First-principles data

1. pyrite-type rhodium ditelluride: DFT-PBEsol V/N 22.4 Å³ per atom; vs experiment: volume 22.27 Å³/atom (diffraction)